AlGa2P2Sb (#44), subjected to -2.25% equibiaxial strain parallel to (001), a {001} plane of the underlying tetragonal lattice
functional: DFT (PBEsol)
computed widest band gap in the vicinity of the Fermi level: 0.743 eV
computed energy gap between occupied and unoccupied states: 0.743 eV

ordered Mg0.75Hg0.25O (#65), neutral Hg vacancy defect, 32-atom supercell
functional: r2SCAN meta-GGA
computed widest band gap in the vicinity of the Fermi level: 1.487 eV
computed energy gap between occupied and unoccupied states: 0.000 eV

HfTiO4 (P-421m), neutral F interstitial, 24-atom cell
functional: r2SCANh
computed widest band gap in the vicinity of the Fermi level: 2.158 eV
computed energy gap between occupied and unoccupied states: 0.000 eV
expt.: HfTiO4 (orthorhombic, Pbcn): optical gap = 3.42 eV (film, annealed, indirect allowed transition, XPS Hf:Ti 0.38:0.62, optical absorption)

α-aluminium trifluoride (#167), Cd dopant on an Al site, 1 in every 8 substituted
functional: DFT (PBEsol)
computed widest band gap in the vicinity of the Fermi level: 6.736 eV
computed energy gap between occupied and unoccupied states: 0.000 eV
expt.: undoped AlF3 (R-3c): band gap = 11.0 eV (approximate value)

ordered Mg0.2Cd0.4Zn0.4Te0.1S0.9 (#160), pair in the far arrangement
functional: DFT-LDA
remark: doubtful: the cells may differ in a second way, such as a distortion that only some of them made, so their differences needn't come from the stated change
computed widest band gap in the vicinity of the Fermi level: 0.789 eV
computed energy gap between occupied and unoccupied states: 0.789 eV

In2Ga2SSe3 (P3m1)
functional: HSE06 hybrid DFT
computed widest band gap in the vicinity of the Fermi level: 1.449 eV
computed energy gap between occupied and unoccupied states: 1.449 eV

ordered Mg0.25Cd0.5Zn0.25O (#160), neutral Cd vacancy defect (site 2 of 2), 32-atom supercell
functional: DFT (PBEsol)
remark: doubtful: the moment doesn't fit the electron count, so bands are partly filled on this k-mesh
computed widest band gap in the vicinity of the Fermi level: 0.357 eV
computed energy gap between occupied and unoccupied states: 0.000 eV

Sn3S2Se4 (#156), neutral Se vacancy defect (site 4 of 4), 36-atom supercell
functional: HSE06 hybrid DFT
computed widest band gap in the vicinity of the Fermi level: 0.678 eV
computed energy gap between occupied and unoccupied states: 0.678 eV

GeSSe (#5), neutral Li in an interstitial position, 36-atom supercell
functional: WC
computed widest band gap in the vicinity of the Fermi level: 1.383 eV
computed energy gap between occupied and unoccupied states: 0.000 eV

GaS (R-3m), neutral Ga vacancy, under +2.4% of biaxial strain in the (0001) plane, 64-atom cell
functional: DFT-LDA
computed widest band gap in the vicinity of the Fermi level: 0.776 eV
computed energy gap between occupied and unoccupied states: 0.000 eV
expt.: GaS (3-layer polytype, R-3m): band gap = 2.55 eV (film, room-temperature photoluminescence)

ordered In0.25Ga0.75Te (#156)
functional: HSE06@PBE
computed widest band gap in the vicinity of the Fermi level: 0.677 eV
computed energy gap between occupied and unoccupied states: 0.677 eV

Zr2SnHfO6S2 (#42)
functional: HSE06 hybrid DFT
computed widest band gap in the vicinity of the Fermi level: 3.153 eV
computed energy gap between occupied and unoccupied states: 3.153 eV

ordered Cd0.25Zn0.75S (#156)
functional: HSEsol
computed widest band gap in the vicinity of the Fermi level: 2.512 eV
computed energy gap between occupied and unoccupied states: 2.512 eV
expt.: Cd0.25Zn0.75S (alloy, P63mc): band gap = 3.2 eV (film, optical absorption)

4H-SiC (P63mc), N substituting for C (site 2 of 2), 1 in 16
functional: HSE06 hybrid DFT
computed widest band gap in the vicinity of the Fermi level: 2.171 eV
computed energy gap between occupied and unoccupied states: 0.000 eV
expt.: undoped SiC (4H, P63mc): band gap = 3.3 eV (indirect)

silver bismuth sulphide (#166), neutral Ag vacancy defect, 28-atom supercell
functional: DFT-LDA
computed widest band gap in the vicinity of the Fermi level: 0.404 eV
computed energy gap between occupied and unoccupied states: 0.000 eV
expt.: undoped AgBiS2 (phase not stated): band gap = 0.9 eV (reflectivity)

tetragonal bismuth(III) oxyiodide (#129)
functional: DFT-LDA
computed widest band gap in the vicinity of the Fermi level: 1.342 eV
computed energy gap between occupied and unoccupied states: 1.342 eV
expt.: band gap = 1.89 eV (298 K, indirect, optical absorption)

SiGe (P3m1)
functional: HSE06 hybrid DFT
computed widest band gap in the vicinity of the Fermi level: 1.045 eV
computed energy gap between occupied and unoccupied states: 1.045 eV
expt.: Si0.5Ge0.5 (alloy, amorphous): optical gap = 1.45 eV (film, hydrogenated a-Si,Ge:H, about 50 at.% Ge, glow discharge, Tauc plot)

HfO2 (P42/nmc), F substituting for O, under -3% of biaxial strain in the (001) plane, 12.5% F
functional: DFT (PBE)
computed widest band gap in the vicinity of the Fermi level: 3.496 eV
computed energy gap between occupied and unoccupied states: 0.000 eV
expt.: undoped HfO2 (monoclinic, P21/c): band gap = 5.8 eV

cadmium(II) telluride, Se dopant on a Te site, 1 in every 16 substituted
functional: DFT (PBE)
computed widest band gap in the vicinity of the Fermi level: 0.527 eV
computed energy gap between occupied and unoccupied states: 0.527 eV
expt.: undoped CdTe (F-43m): band gap = 1.45 eV (298 K)

ordered Ga0.5Al0.5Sb (#156), neutral He in an interstitial position, 36-atom supercell
functional: r2SCAN meta-GGA
computed widest band gap in the vicinity of the Fermi level: 0.519 eV
computed energy gap between occupied and unoccupied states: 0.519 eV

ordered Ge1.5Si1.5N4 (#174), C dopant on a N site (next to 3 Ge), 1 in every 16 substituted
functional: optB86b-vdW
computed widest band gap in the vicinity of the Fermi level: 1.636 eV
computed energy gap between occupied and unoccupied states: 0.211 eV

Al2Ga2GeO8 (#12)
functional: r2SCAN+D3(BJ)-ATM
computed widest band gap in the vicinity of the Fermi level: 3.785 eV
computed energy gap between occupied and unoccupied states: 3.785 eV

ordered Zn0.5Cd0.5Al2O4 (#216), neutral Cd antisite on the Al site, 28-atom supercell
functional: r2SCAN meta-GGA
remark: doubtful
computed widest band gap in the vicinity of the Fermi level: 2.907 eV

ordered Sc0.6In0.4N (#12)
functional: r2SCAN meta-GGA
computed widest band gap in the vicinity of the Fermi level: 1.822 eV
computed energy gap between occupied and unoccupied states: 1.822 eV

ordered Hf0.25Zr0.75O2 (#25), neutral O vacancy defect (site 4 of 6), 24-atom supercell
functional: HSE06@PBE
computed widest band gap in the vicinity of the Fermi level: 3.404 eV
computed energy gap between occupied and unoccupied states: 1.967 eV

Ge2BiAsTe5 (#156), Br dopant on a Te site (next to 3 Bi), with 20% bromine
functional: rev-vdW-DF2
computed widest band gap in the vicinity of the Fermi level: 0.498 eV
computed energy gap between occupied and unoccupied states: 0.000 eV

B1 lead monosulfide, neutral Li in an interstitial position, 32-atom supercell
functional: DFT (PBEsol)
computed widest band gap in the vicinity of the Fermi level: 0.214 eV
computed energy gap between occupied and unoccupied states: 0.000 eV
expt.: undoped PbS (cubic, Fm-3m): band gap = 0.41 eV (298 K)

Mg2CdO3 (#119), Cu dopant on a Mg site, with 25% copper
functional: HSE06 hybrid DFT
computed widest band gap in the vicinity of the Fermi level: 2.329 eV
computed energy gap between occupied and unoccupied states: 2.329 eV
M_tot per cell: 1 μ_B
highest spin magnetic moment among all atomic sites: 0.757 μ_B

lonsdaleite (carbon)
functional: AM05
computed widest band gap in the vicinity of the Fermi level: 3.087 eV
computed energy gap between occupied and unoccupied states: 3.087 eV
expt.: C (diamond, Fd-3m): band gap = 5.5 eV

ordered Cd0.2Zn0.8Se (#8)
functional: WC
computed widest band gap in the vicinity of the Fermi level: 0.707 eV
computed energy gap between occupied and unoccupied states: 0.707 eV
expt.: Cd0.2Zn0.8Se (alloy, zincblende, F-43m): band gap = 2.37 eV (film, 300 K, spectroscopic ellipsometry)

monoclinic yttrium sesquioxide, neutral Y vacancy defect (site 2 of 3), 30-atom supercell
functional: HSEsol
computed widest band gap in the vicinity of the Fermi level: 3.667 eV
computed energy gap between occupied and unoccupied states: 0.219 eV
M_tot per cell: 3 μ_B
highest spin magnetic moment among all atomic sites: 0.802 μ_B
expt.: undoped Y2O3 (bixbyite, Ia-3): band gap = 5.5 eV

ScInO3 (R-3), neutral Sc vacancy, 40-atom cell
functional: DFT-LDA
computed widest band gap in the vicinity of the Fermi level: 2.808 eV
computed energy gap between occupied and unoccupied states: 0.000 eV